At the r2SCAN meta-GGA level, monoclinic RbTaO3 shows a volume of 16.7 Å³/atom. Experiment gives it a volume of 16.53 Å³/atom (diffraction). At the r2SCAN+rVV10 level, MoTe2(0001) [P6_3/mmc] with a MgPSe3(0001) [R-3] overlayer, lattice match 2 shows a work of separation of 0.253 J/m², a shortest distance across of 3.72 Å and an interface dipole of -0.0621 eV. According to r2SCAN+rVV10 with HSE06 band edges, monolayer PtS2 on a Cr(110) electrode (remark: the sheet didn't stay whole; this method failed a lab check: a barrier's change between two contacts, against spectra) has an electron barrier of 1.38 eV and a hole barrier of 1.27 eV. According to r2SCAN meta-GGA, HfO2 covered by Zr (remark: a learned potential made the glass; this method failed a lab check: effective work function on HfO₂) has an effective work function of 3.50 eV.